Simulation summary

| Crystal | Symmetry | Case | Method | Remark | Result | experimental value |
|---|---|---|---|---|---|---|
| TiWTa2C4(100) | I-4m2 | 8.8 Å film | r²SCAN+SOC | - | work function 3.68 eV | - |
| In6ZnBa | P4/mmm | neutral In monovacancy (next to 5 In), 32-atom cell | DFT (LDA) | - | density of states within about 0.4 eV of the Fermi level 0.327 states/eV per atom | - |
| Sn2Pd4YMg(11-20) | R-3m | 11.5 Å film | DFT-PBEsol | - | work function 3.91 eV | - |
| Zr4O | R-3 | - | HISS | - | density of states within about 0.4 eV of the Fermi level 0.349 states/eV per atom | - |
| SrCa8Bi6 | R-3 | (10-11) surface, 14.8 Å film | PBEsol+D3(BJ) | - | ionization potential 3.35 eV | - |
| BaMgS2O8 | R-3 | Se substituting for S, 1 in 8 | DFT-HSE06 | - | substitution energy 3.65 eV | - |
| CrSbSe3 | Pnma | Ti substituting for Cr, 1 in 8 | MACE-MPA-0 (machine-learned potential) | - | substitution energy -1.40 eV | - |
| GaCoFe4(110) | P4/mmm | 8.1 Å film | DFT-PBEsol | - | work function 4.85 eV | - |
| Ir4V3Nb | I4/mmm | - | PET-OMAD-S (machine-learned potential) | - | bulk modulus 274 GPa | - |
| Zr5Sb3 | P63/mcm | neutral native Sb interstitial, 48-atom cell | DFT-r2SCAN | - | density of states within about 0.4 eV of the Fermi level 0.701 states/eV per atom | - |
| Sn4Co | P4/nbm | - | PET-OMat-S (machine-learned potential) | - | volume 23.0 Å³ per atom | - |
| Pt3Fe | P63/mmc | - | MACE-MPA-0 (machine-learned potential) | - | volume 14.9 Å³ per atom | Pt3Fe (Pm-3m): volume = 14.42 Å³/atom (diffraction) |
| Al2Cu2Pt | P3m1 | neutral Cu-on-Al antisite (9-fold site), 30-atom cell, from the pure elements | DFT-PBEsol | - | formation energy 1.14 eV | - |
| RuB2 | Pmmn | P substituting for B, 1 in 16 | DFT-r2SCAN | - | lattice constant a 2.913 Å; lattice constant b 4.714 Å; lattice constant c 4.064 Å; mean distance from the doped site to its 3 nearest neighbours 2.041 Å; change in volume per atom 3.749 % | - |
| GaAlAg2Mg12 | Cmmm | - | DFT-HSE06 | doubtful: it includes the strain energy of another functional's geometry | formation energy -0.05 eV per atom | - |
| InLa8Mg2(001) | C2/m | 15.2 Å film | PET-OMat-S (machine-learned potential) | - | surface energy 0.78 J/m² | - |
| SnAg4Sb | P4/mmm | - | r²SCAN-L | - | density of states within about 0.2 eV of the Fermi level 0.366 states/eV per atom | - |
| FePt2 | I4/mmm | (001) surface, 22.6 Å film | HSE12s | - | net magnetic moment 1.31 μB per atom | - |
| GaIn6As7 | Cm | Se at the As position (site 3 of 7), 1 in 21 | DFT (LDA) | doubtful: it includes the strain energy of another functional's geometry | substitution energy -0.24 eV | - |
| AlInBP3(010) | Imm2 | 3.7 Å film | DFT-PBEsol | - | surface energy 0.64 J/m² | - |
| Pt2Hf3Se10 | C2/m | freestanding sheet, 1 layer | GAM | - | ionization potential 5.18 eV | - |
| Mg4Zr5 | I4/mmm | - | DFT-HSE06 | - | density of states within about 0.4 eV of the Fermi level 0.822 states/eV per atom | - |
| OsBa2H6(111) | Fm-3m | 4.6 Å film | N12-SX | - | calculated band gap 1.77 eV | - |
| Ga2Te5 | C2/m | freestanding sheet, 1 layer | r²SCAN+D4 | - | cleavage energy 0.26 J/m² | - |